Simulation summary

Calculations on B1 titanium monoxide with GFN1-xTB (tight binding) yield a volume of 10.2 Å³/atom. In experiments on it, the volume is 9.89 Å³/atom (diffraction).